Computed values

ordered Sc₂Si₀.₅Ge₀.₅O₅ (space group No. 119) was studied in HSE, where its calculated VBM–CBM gap equals 4.6 eV. Within WC, magnesium copper indium telluride (MgCuInTe₃) (space group No. 8) is found to have a calculated VBM–CBM gap of 0.5 eV. Within RS-DDH, gallium vanadium oxide (GaVO₄) (space group No. 13) is found to have a calculated VBM–CBM gap of 2.7 eV. Within TM, Ca2Y3TiO8 (space group Cm) (on the lattice of Ca2Y3LuO8) is found to have a calculated VBM–CBM gap of 0.0 eV. Within r²SCAN, calcium yttrium cobalt silicide (CaYCo₂Si) (space group No. 44) is found to have a calculated VBM–CBM gap of 0.0 eV. intermetallic MgY₂ (space group No. 139) (+2.25% biaxial strain parallel to (100), zero out-of-plane strain) was studied in r²SCAN, where its calculated VBM–CBM gap equals 0.0 eV. CrPt5 (space group Pm) (+1.2% uniaxial strain along [010]) was studied in HSE, where its calculated VBM–CBM gap equals 0.0 eV. ordered PdTe₀.₅Se₁.₅ (space group No. 7) was studied in r²SCAN, where its calculated VBM–CBM gap equals 0.0 eV. ordered Mg₀.₂₅Cd₀.₂₅Hg₀.₅Se (space group No. 160) (R3m atomic arrangement with 30% mixed pairs) was studied in GGA-PBEsol, where its calculated VBM–CBM gap equals 0.0 eV. Ti2SiPTe2 (space group P-4m2) was studied in HSEsol, where its calculated VBM–CBM gap equals 0.0 eV. Within HSE, FeSeO (space group No. 14) (+2.4% biaxial strain parallel to (100), zero out-of-plane strain) (remark: doubtful: the k-points may have missed a band edge, or a crossing of bands) is found to have a calculated VBM–CBM gap of 3.0 eV. Hg₄Cd₂Se₃S₃ (space group No. 1) (under biaxial strain of +2% in the (010) plane) was studied in GGA-PBEsol, where its calculated VBM–CBM gap equals 0.0 eV. A sheet of SnInBiTe4 (+3% uniaxial strain along a shortest lattice vector) was studied in GW (G₀W₀@PBE), where its calculated VBM–CBM gap equals 0.5 eV. Within DFT-LDA, Al3B2Sb5 (space group I-4m2) (-4.5% biaxial strain in the (001) plane, other dimensions held) (remark: doubtful: the gap is so narrow that the bands may be crossed or inverted) is found to have a calculated VBM–CBM gap of 0.1 eV. HfSi₄C₄Sn (space group No. 8) (under biaxial strain of -1.5% in the (001) plane) was studied in HSE, where its calculated VBM–CBM gap equals 0.0 eV. Within SOGGA, CsCoS2 (space group Immm) (-1.5% biaxial strain in the (100) plane) is found to have a calculated VBM–CBM gap of 0.0 eV. PbSnSe2 (space group P21/m) was studied in rev-vdW-DF2, where its calculated VBM–CBM gap equals 0.6 eV. ZnPb₃Se₂Te₂ (space group No. 25) (using the Hg₃ZnSe₂Te₂ cell parameters) was studied in HSE, where its calculated VBM–CBM gap equals 0.0 eV. Within r²SCAN, tin arsenide (Sn₃As₄) (space group No. 215) (at 2 GPa) is found to have a calculated VBM–CBM gap of 0.8 eV. Within WC, cesium gallium telluride (CsGaTe₂) (space group No. 40) is found to have a calculated VBM–CBM gap of 1.4 eV. intermetallic YScSn₆ (space group No. 123) was studied in DFT-LDA, where its calculated VBM–CBM gap equals 0.0 eV. magnesium vanadium oxide (Mg₄VO₅) (space group No. 87) (spin spiral with a rotation angle of 120°) was studied in GGA-PBEsol, where its calculated VBM–CBM gap equals 0.7 eV. Within HSE, Sr4Sb2O (space group I4mm) is found to have a calculated VBM–CBM gap of 1.6 eV. Within HISS, C10H24N2NiO6 (space group C2) (at 1 GPa) is found to have a calculated VBM–CBM gap of 6.6 eV. Within HSE12s, Mg₆TeSe₅ (space group No. 12) is found to have a calculated VBM–CBM gap of 1.7 eV. When unstrained TaNO (C2/m) is measured, the optical gap is 2.15 eV (roughly, at an unstated temperature). TaNO (space group No. 12) (under biaxial strain of -0.8% in the (100) plane) was studied in WC, where its calculated VBM–CBM gap equals 2.2 eV. C15 Cr₂Zr (+3% biaxial strain parallel to (111), zero out-of-plane strain) was studied in LAK, where its calculated VBM–CBM gap equals 0.0 eV. ordered Sn₀.₅Ge₀.₅S₀.₅Te₀.₅ (space group No. 6) (-3% uniaxial strain parallel to [010]) was studied in r2SCAN0, where its calculated VBM–CBM gap equals 1.3 eV. cesium cadmium bismuth bromide (CsCdBiBr₆) (space group No. 149) was studied in MS2, where its calculated VBM–CBM gap equals 3.8 eV. Within DFT-LDA, intermetallic Mn₂PtIn (space group No. 216) is found to have a calculated VBM–CBM gap of 0.0 eV. Within LDA (VWN), CdGeI₄ (space group No. 12) (at 8 GPa) is found to have a calculated VBM–CBM gap of 1.3 eV. Within HSE, B7N4P3 (space group I-4m2) (+2% uniaxial strain along [100]) is found to have a calculated VBM–CBM gap of 1.5 eV.